Simulation summary

Experimentally, undoped SiO2 (P42/mnm) has an optical gap of 8.75 eV (single crystal, 290 K, optical absorption threshold). With r²SCAN, we obtain for a neutral Si vacancy in stishovite (SiO2) (space group P42/mnm) (24-atom cell) (remark: doubtful: the moment doesn't fit the electron count, so bands are partly filled on this k-mesh) a calculated widest band gap in the vicinity of the Fermi level of 6.312 eV and a calculated energy gap between occupied and unoccupied states of 0.000 eV.
With HSE, we obtain for Ba2MnO3 (space group C2/c) (remark: not the ground state) a calculated widest band gap in the vicinity of the Fermi level of 2.607 eV, a calculated energy gap between occupied and unoccupied states of 2.607 eV and a largest atomic spin magnetic moment of 3.915 μB.
Calculations on V(O)^{0} (site 4 of 8) in Ti3GeO8 (space group Pm) (supercell of 24 atoms) with GGA-PBE yield a calculated widest band gap in the vicinity of the Fermi level of 2.169 eV and a calculated energy gap between occupied and unoccupied states of 2.169 eV.
Calculations on Si(Al) in ordered In0.5Al0.5Sb (space group R3m) (+0.75% biaxial strain in the (0001) plane (cubic {111}), 1 in 7 substituted) with PBEsol+D3 yield a calculated widest band gap in the vicinity of the Fermi level of 0.229 eV and a calculated energy gap between occupied and unoccupied states of 0.000 eV.